DFT results

Cu2Se [P43212] by r2SCAN => bulk modulus B 85 GPa
bismuth iridium oxide Bi2IrO6 [R3, No. 146] by r2SCAN => bulk modulus B 62 GPa
Y2Ir3In intermetallic [R-3m, No. 166] by r2SCAN => bulk modulus B 166 GPa
yttrium zirconium tin oxide Y2ZrSnO6 [C2, No. 5] by r2SCAN => bulk modulus B 145 GPa
B34O9S28 [P1, No. 1] by r2SCAN+rVV10 => bulk modulus B 47 GPa
titanium manganese carbide Ti3Mn3C [Fd-3m, No. 227] by PBEsol => bulk modulus B 214 GPa
C15 LaNi2 [Fd-3m, No. 227] by r2SCAN => bulk modulus B 110 GPa
RbTlFeCrVO5(PO4) [C2/m, No. 12] by r2SCAN => bulk modulus B 42 GPa
TiBe [Pm-3m] by r2SCAN => bulk modulus B 130 GPa
scandium indium nitride ScIn3N4 [P63mc, No. 186] by r2SCAN => bulk modulus B 142 GPa
Ti6CrFe5N2 [P4mm] by r2SCAN => bulk modulus B 148 GPa
Bi3RhZrIr3O14 [C2, No. 5] by r2SCAN => bulk modulus B 174 GPa
Ti3Al [P63/mmc] by r2SCAN => bulk modulus B 121 GPa [lab value: bulk modulus 113 GPa]
C14 TaFe2 by r2SCAN => bulk modulus B 194 GPa
O-phase Ti2NbAl by r2SCAN => bulk modulus B 134 GPa
Zr3CoC3 [Pmmm] by PBEsol => bulk modulus B 212 GPa
Be4SiC3 [I-4m2] by r2SCAN => bulk modulus B 206 GPa
MnPt2 intermetallic [I4/mmm, No. 139] by r2SCAN => bulk modulus B 203 GPa
bismuth nickelate [R3, No. 146] by r2SCAN+U => bulk modulus B 137 GPa
iron trifluoride [Cmcm, No. 63] by r2SCAN+U => bulk modulus B 51 GPa [lab value: FeF3 (R-3c): bulk modulus 12 GPa (powder, high-pressure energy-dispersive X-ray diffraction)]
Th3Fe14Be intermetallic [P-62m, No. 189] by r2SCAN => bulk modulus B 127 GPa
Y2CrCo3 intermetallic [R-3m, No. 166] by PBEsol => bulk modulus B 141 GPa
Li3Be2As2Cl [I4/mmm, No. 139] by r2SCAN => bulk modulus B 45 GPa
MnHfTi4N5 [P4/nmm] by PBEsol => bulk modulus B 289 GPa